Calculated properties

PbS (space group Cmcm), at 8 GPa by rev-vdW-DF2 -> volume 22.7 Å3/atom; vs lab value: PbS (Fm-3m) at ambient pressure: volume = 25.98 Å³/atom (200 K, diffraction)
In5BAs4Sb2 (space group P3m1) by PBEsol -> volume 27.9 Å3/atom
palladium cobalt silicide PdCo2Si4 (space group R-3m) by PBEsol -> volume 13.2 Å3/atom
C2H7ClN4O4Te (space group P-1) by HSE06+D3 -> volume 11.7 Å3/atom
vanadium oxide V4O9 (space group Pnma) by HISS -> volume 11.7 Å3/atom; vs lab value: volume = 11.76 Å³/atom (diffraction)
Na2H4InO4Br (space group P4/nmm) by PBEsol -> volume 13.5 Å3/atom
intermetallic Ni2AgCu5 (space group C2/m), +2% uniaxial strain along [001] by EAM (force field) -> volume 12.5 Å3/atom
titanium palladium germanide TiPdGe (space group P-62m), -1% uniaxial strain along [1-100] by PET-OMat-S (machine-learned potential) -> volume 15.8 Å3/atom; vs lab value: unstrained TiPdGe (P-62m): volume = 15.52 Å³/atom (293 K, diffraction)